r2SCAN+rVV10 gives SiTe [P-3m1] a B_0 of 33 GPa.

HSE06 predicts that ZnScGaO4 [R3m] has a calculated minimum direct band gap of 4.25 eV and a calculated E_g (with SOC) of 4.24 eV.

r2SCAN+D4 predicts that Y3GeN2 [P6_3/mmc] has a volume per atom of 17.5 Å³ per atom.

r²SCAN gives Rb2Te2 [P-62m] a ρ of 3.66 g/cm^3, an energy relative to competing phases of -18 meV/atom and an energy of cohesion of 2.53 eV per atom.

r²SCAN predicts that the (100) surface of C15 CaPt2 [Fd-3m] has a specific surface energy of 1.38 J/m^2.

r²SCAN predicts that TaMnGe [P-62m] has a G-modulus of 94 GPa and a modulus of elasticity of 236 GPa.

the Boltzmann equation for a metal (on r2SCAN's electron-phonon coupling, with PBEsol's spin-orbit correction) gives TaMo8 [I4/mmm] an electron mean free path at 300 K of 14.2 nm, a phonon contribution to the electrical resistivity at 300 K of 6.59 μΩ·cm, a line resistivity at 8 nm linewidth and 300 K (square cross-section, r2SCAN with any spin-orbit coupling correction) of 14.4 μΩ·cm, a r2SCAN Drude scattering time τ of electrons at 300 K, including any SOC correction of 15.1 fs, a r2SCAN electrical resistivity anisotropy ratio (max/min, including any SOC correction) of 1.17 and a phonon-limited resistivity at 300 K along the most conductive direction (r2SCAN, with any spin-orbit correction) of 5.97 μΩ·cm.

r2SCAN+rVV10 gives Li4SnSe4 [Pnma] a G-modulus of 13 GPa and a modulus of elasticity of 34 GPa.

r2SCANh gives Y2Mo3O12 [Pba2] a net spin moment of 0.00 Bohr magnetons per atom.

Boltzmann equation in r2SCAN+rVV10, with S's mass set to 79 gives orthorhombic SiS2 (temperature: 300, mass of: S, mass: 79.0) a κ_l,avg (300 K, BTE, r2SCAN, mass of one element modified) of 8.63 W m⁻¹ K⁻¹, a phonon thermal conductivity κ_ph in the highest-κ direction at 300 K, from the Boltzmann equation with r2SCAN and a modified mass for one element of 24.37 W m⁻¹ K⁻¹, a smallest principal component of the lattice thermal conductivity tensor at 300 K from the Boltzmann transport equation with r²SCAN and a modified mass for one element of 0.72 W m⁻¹ K⁻¹, a lattice thermal conductivity anisotropy κ_max/κ_min at 300 K with one element's mass changed (BTE, r2SCAN) of 33.81, a κ_lat (avg., isotopically pure, 300 K, r2SCAN-BTE, mass of one element modified) of 8.87 W m⁻¹ K⁻¹ and a r²SCAN BTE mode-averaged phonon linewidth normalized by frequency at 300 K with mass substitution on one element of 1.86 %.

r²SCAN predicts that monoclinic double perovskite Sr2YNbO6 has a high-frequency dielectric constant of 4.23, a lowest zone-center optical phonon frequency of 92 cm^-1 and a highest optical phonon frequency for q → 0 including the nonanalytic term of 780 cm^-1.

HSE06 gives Mg3SeS2 [Cc] a κ_L along a at 300 K (HSE06, BTE) of 13.79 W m⁻¹ K⁻¹, a lattice thermal conductivity along the b axis at 300 K from the Boltzmann transport equation with HSE06 of 11.67 W m⁻¹ K⁻¹, a c-axis κ_l at T = 300 K obtained by solving the BTE at the HSE06 level of 13.85 W m⁻¹ K⁻¹, a phonon mean-free-path at a normalised accumulated thermal conductivity of 0.5 at 300 K (Peierls–Boltzmann equation, HSE06) of 101.0 nm, an isotopically pure mean κ_L at 300 K (HSE06, BTE) of 13.58 W m⁻¹ K⁻¹ and a HSE06-BTE ratio of four-phonon to total scattering for heat-conducting modes at T = 300 K of 8.5 %.

r2SCAN+rVV10 gives Sr2PCl [R-3m] a lattice thermal conductivity along the most conductive direction at 300 K (BTE, r2SCAN) of 3.32 W m⁻¹ K⁻¹.

r2SCAN+rVV10, for the best-conducting or the mean polarisation predicts that PbHgS [Cmme] (remark: above a zero of ε1 at 1.15 eV that is too damped to count) has a first plasmon energy E_p (best-conducting or mean polarisation) of 12.01 eV.

r²SCAN predicts that Ti2Rh3 [I4/mmm] has a relative spread of the superconducting gap over the Fermi surface (r2SCAN, with any SOC correction) of 90 %, a London magnetic penetration depth of the defect-free crystal (r2SCAN plus any SOC correction) of 65 nm, an intrinsic coherence length ξ_0 (r²SCAN, SOC-corrected where applicable) of 171 nm, a λ⟨ω²⟩ (r2SCAN, with any SOC correction) of 145 meV² and a r2SCAN logarithmically averaged phonon energy ħω_log, with the spin-orbit coupling correction if any of 11.5 meV.

r²SCAN predicts that AcNi2Ge2 [C2/c] has a ΔH_f of -0.63 eV per atom.

r²SCAN predicts that ordered CuIn0.5Al0.5Se2 [I-4] has a lattice thermal conductivity κ_a at 300 K from r2SCAN BTE calculations of 5.07 W m⁻¹ K⁻¹, a b-axis κ_l at T = 300 K obtained by solving the BTE with the r²SCAN functional of 5.07 W m⁻¹ K⁻¹, a c-axis lattice thermal conductivity at 300 K from the Boltzmann transport equation with r2SCAN of 5.23 W m⁻¹ K⁻¹, a mean free path above which phonons carry half of the heat at 300 K (Boltzmann transport, r²SCAN) of 165.5 nm, a κ_L (avg., isotopically pure, 300 K, r2SCAN-BTE) of 5.15 W m⁻¹ K⁻¹ and a four-phonon contribution to the total scattering rate of heat-carrying phonons at 300 K (BTE, r2SCAN) of 15.8 %.

AMSET (on r2SCAN's bands) gives TlCuThSe3 [Cmcm] an electron mobility in the photodiode of 5.6 cm²/Vs and a μ_p in the photodiode of 3.4 cm²/Vs.

r2SCAN+U predicts that MgNi9O10 [P-1] has a lowest zone-center optical phonon frequency of 172 cm^-1.

HSE06 gives SrCa5O6 [C2/m] a κ_L along a at 600 K (HSE06, BTE) of 4.23 W m⁻¹ K⁻¹, a lattice thermal conductivity along the b axis at 600 K from the Boltzmann transport equation with HSE06 of 3.64 W m⁻¹ K⁻¹, a c-axis κ_l at T = 600 K obtained by solving the BTE at the HSE06 level of 4.39 W m⁻¹ K⁻¹, a phonon mean-free-path at a normalised accumulated thermal conductivity of 0.5 at 600 K (Peierls–Boltzmann equation, HSE06) of 19.1 nm, an isotopically pure mean κ_L at 600 K (HSE06, BTE) of 4.07 W m⁻¹ K⁻¹ and a HSE06-BTE ratio of four-phonon to total scattering for heat-conducting modes at T = 600 K of 12.8 %.

r²SCAN gives Ti2V [I4/mmm] a volume per atom of 16.5 Å³ per atom.

r²SCAN gives α-GaPO4 a calculated minimum direct band gap of 5.51 eV. When it is measured, the band gap is 7.1 eV.

r²SCAN predicts that NdMgCu4 [F-43m] has a ρ of 7.31 g/cm^3, an energy relative to competing phases of 0 meV/atom and an electronic DOS g(E_F) of 0.44 per eV per atom.

r²SCAN gives ScZrN2 [R-3m] a Fermi velocity (RMS average) of 8.79 10⁵ m/s, a plasma frequency along the a axis of 6.54 eV, a plasma frequency for light polarized along b of 6.54 eV and an unscreened plasma frequency along c of 6.30 eV.

HSE06 predicts that YVO2(SeO3)2 [P2_1/c] has a calculated bandgap energy of 4.15 eV. In the lab, YVO2(SeO3)2 (Aem2) shows a band gap of 2.7 eV (powder, UV-vis diffuse reflectance).

an independent-particle absorption spectrum (r2SCAN, shifted to HSE06's gap) predicts that dolomite-type BaTi(BO3)2 has a calculated optical absorption edge minus bandgap of 0.35 eV, a birefringence at 589 nm of 0.124 and a real refractive index (589 nm) of 1.92.

r²SCAN gives the (101) facet of NdRu2B2 [Fddd] an electron work function of 3.66 eV.

r2SCAN+rVV10 gives Ba2Rh2Sn [Immm] a G-modulus of 19 GPa and a modulus of elasticity of 51 GPa.

r2SCAN+U gives CsNiCrF6 [Imma] a volume per atom of 15.2 Å³ per atom.

Boltzmann equation in r2SCAN+rVV10 gives PbSnO3 [R-3] a fraction of the phonon thermal conductivity carried by interband tunneling at 300 K (r2SCAN BTE) of 2.10 %, a r2SCAN Boltzmann-equation mean phonon linewidth relative to frequency at 300 K of 1.43 % and a κ_l,avg (300 K, phonon BTE, r2SCAN) of 8.63 W m⁻¹ K⁻¹.

Boltzmann equation in PET-OMat, on a structure that the potential relaxed and DFT didn't gives Fe4(PO4)3 [Cc] (temperature: 300) (remark: without scattering by spins) an isotropic average of the lattice thermal conductivity κ_l at 300 K from MLP-based BTE calculations of 2.01 W m⁻¹ K⁻¹, a lattice thermal conductivity (LTC) along the highest-LTC direction, MLFF-based BTE, 300 K of 2.34 W m⁻¹ K⁻¹, a smallest eigenvalue of κ_lat (ML potential, phonon BTE, T = 300 K) of 1.59 W m⁻¹ K⁻¹, a κ_L,max/κ_L,min at 300 K (MLIP, BTE) of 1.47, an average isotopically pure lattice thermal conductivity at 300 K (BTE, machine-learning potential) of 2.01 W m⁻¹ K⁻¹ and a BTE-calculated a-axis lattice thermal conductivity κ_L at T = 300 K using a machine learning potential (MLP) of 2.19 W m⁻¹ K⁻¹.

r2SCAN+U gives Tl2Mn3F8 [R-3m] a volume per atom of 17.9 Å³ per atom.